{"compound": "Hf3Zr2C2N3", "space_group": "Cm", "method": "DFT (r2SCAN)", "lattice parameter a [Å]": 5.637, "lattice parameter b [Å]": 3.254, "unit-cell edge length c [Å]": 13.40}
{"compound": "Sr2AuZn3", "space_group": "Fmmm", "method": "DFT (r2SCAN)", "lattice parameter a [Å]": 8.569, "lattice parameter b [Å]": 9.018, "unit-cell edge length c [Å]": 15.56}
{"compound": "potassium tribromide", "space_group": "R-3m", "method": "DFT (r2SCAN)", "lattice parameter a [Å]": 5.285, "unit-cell edge length c [Å]": 23.36}
{"compound": "YNi3Cu9", "space_group": "P-1", "system": "Co substituting for Ni (next to 8 Cu and 2 Ni), 1 in 6", "method": "DFT (r2SCAN)", "lattice parameter a [Å]": 4.745, "lattice parameter b [Å]": 6.323, "unit-cell edge length c [Å]": 6.337, "mean distance between the dopant and its 10 nearest neighbours [Å]": 2.458, "volume change per atom [%]": 0.478}
{"compound": "BaNi2Si", "space_group": "P63/mmc", "method": "DFT (r2SCAN)", "lattice parameter a [Å]": 4.043, "unit-cell edge length c [Å]": 11.14}
{"compound": "PtCoO2 delafossite", "system": "P_O, 1-in-14 replacement", "method": "DFT (r2SCAN)", "lattice parameter a [Å]": 2.842, "unit-cell edge length c [Å]": 18.15, "mean distance between the dopant and its 4 nearest neighbours [Å]": 2.061, "volume change per atom [%]": 3.445}
{"compound": "ordered LaCuGe0.5Sn0.5", "space_group": "P-6m2", "method": "DFT (r2SCAN)", "lattice parameter a [Å]": 4.439, "unit-cell edge length c [Å]": 8.313}
{"compound": "Nb4Cu3", "space_group": "Cmmm", "system": "Pt_Cu, 1-in-12 replacement", "method": "DFT (r2SCAN)", "lattice parameter a [Å]": 4.968, "lattice parameter b [Å]": 8.593, "unit-cell edge length c [Å]": 5.028, "mean distance between the dopant and its 4 nearest neighbours [Å]": 2.530, "volume change per atom [%]": 0.886}
{"compound": "Nb5Al3", "space_group": "I4/mcm", "method": "DFT (r2SCAN)", "lattice parameter a [Å]": 10.42, "unit-cell edge length c [Å]": 5.070, "density [g/cm³]": 6.580, "mean nearest-neighbour distance [Å]": 2.696, "minimum distance between any two atoms [Å]": 2.535}
{"compound": "Ca2CdAsSb", "space_group": "Cmc21", "system": "Cu_Cd, 1-in-6 replacement", "method": "DFT (r2SCAN)", "lattice parameter a [Å]": 4.415, "lattice parameter b [Å]": 16.31, "unit-cell edge length c [Å]": 7.619, "mean distance between the dopant and its 4 nearest neighbours [Å]": 2.667, "volume change per atom [%]": -1.912}
{"compound": "ordered InTe0.5Se0.5", "space_group": "P-3m1", "method": "HSE06+D3", "lattice parameter a [Å]": 4.176, "unit-cell edge length c [Å]": 17.58, "density [g/cm³]": 5.454, "mean nearest-neighbour distance [Å]": 2.738, "average interlayer spacing [Å]": 8.792}
{"compound": "Ba4IrO6", "space_group": "R-3c", "system": "Pt_Ir, 1-in-4 replacement", "method": "DFT (r2SCAN)", "lattice parameter a [Å]": 10.25, "unit-cell edge length c [Å]": 12.64, "mean distance between the dopant and its 6 nearest neighbours [Å]": 2.089, "volume change per atom [%]": 0.180}
{"compound": "Sn4PtS8Se2", "space_group": "P3m1", "system": "Sb_Sn (site 2 of 4), x_Sb = 8.33%", "method": "r2SCAN+D3(BJ)", "lattice parameter a [Å]": 3.673, "unit-cell edge length c [Å]": 29.27, "mean distance between the dopant and its 6 nearest neighbours [Å]": 2.627, "volume change per atom [%]": 0.323}
{"compound": "SrCuSeF", "space_group": "P4/nmm", "expt.": "a = 4.063, c = 8.842 Å (diffraction)", "method": "DFT (r2SCAN)", "lattice parameter a [Å]": 4.051, "unit-cell edge length c [Å]": 8.841}
{"compound": "chalcopyrite copper indium disulfide", "space_group": "I-42d", "system": "C_S, 1-in-16 replacement", "method": "DFT (r2SCAN)", "lattice parameter a [Å]": 5.490, "unit-cell edge length c [Å]": 10.99, "mean distance between the dopant and its 4 nearest neighbours [Å]": 2.036, "volume change per atom [%]": -2.461}
{"compound": "chalcopyrite magnesium silicon arsenide", "system": "Cu_Mg, 1-in-16 replacement", "method": "DFT (r2SCAN)", "lattice parameter a [Å]": 5.902, "unit-cell edge length c [Å]": 10.66, "mean distance between the dopant and its 4 nearest neighbours [Å]": 2.445, "volume change per atom [%]": -0.797}
{"compound": "Y3Zn4Al7", "space_group": "C2/m", "system": "Ga_Zn (9-fold site), 1-in-12 replacement", "method": "DFT (r2SCAN)", "lattice parameter a [Å]": 15.78, "lattice parameter b [Å]": 4.171, "unit-cell edge length c [Å]": 9.801, "mean distance between the dopant and its 9 nearest neighbours [Å]": 2.811, "volume change per atom [%]": 0.136}
{"compound": "hafnium tritelluride", "space_group": "P-1", "method": "rVV10", "lattice parameter a [Å]": 3.953, "lattice parameter b [Å]": 6.021, "unit-cell edge length c [Å]": 10.26, "density [g/cm³]": 7.700, "mean nearest-neighbour distance [Å]": 2.939, "Hf–neighbour distance averaged over the 8 closest atoms [Å]": 3.041}
{"compound": "Nb4Mo3Fe", "space_group": "Pmmm", "method": "DFT (PBEsol)", "lattice parameter a [Å]": 3.164, "lattice parameter b [Å]": 4.467, "unit-cell edge length c [Å]": 8.889, "density [g/cm³]": 9.455, "mean nearest-neighbour distance [Å]": 2.691, "Fe–neighbour distance averaged over the 8 closest atoms [Å]": 2.704}
{"compound": "La3TiAlS7", "space_group": "P63", "system": "Se_S (site 3 of 3), 1-in-14 replacement", "method": "DFT (r2SCAN)", "lattice parameter a [Å]": 10.15, "unit-cell edge length c [Å]": 6.329, "average distance from the dopant atom to the nearest neighboring atom [Å]": 2.387, "volume change per atom [%]": 0.658}
{"compound": "Ba2UNiO6", "space_group": "Fm-3m", "system": "N_O, 1-in-18 replacement", "method": "DFT (PBEsol)", "lattice parameter a [Å]": 8.227, "mean distance between the dopant and its 2 nearest neighbours [Å]": 1.972, "volume change per atom [%]": -0.859}
{"compound": "Hf4Pd", "space_group": "I4/mmm", "method": "DFT (r2SCAN)", "lattice parameter a [Å]": 3.201, "unit-cell edge length c [Å]": 20.05, "density [g/cm³]": 13.26, "mean nearest-neighbour distance [Å]": 2.955, "minimum distance between any two atoms [Å]": 2.871}
{"compound": "YOCl", "space_group": "R-3m", "system": "F substituting for O, 1 in 8", "method": "HSE06+D3", "lattice parameter a [Å]": 3.806, "unit-cell edge length c [Å]": 28.24, "mean distance between the dopant and its 4 nearest neighbours [Å]": 2.417, "volume change per atom [%]": 1.111}
{"compound": "MnPd8", "space_group": "I4/mmm", "method": "DFT (PBEsol)", "lattice parameter a [Å]": 8.200, "unit-cell edge length c [Å]": 3.864}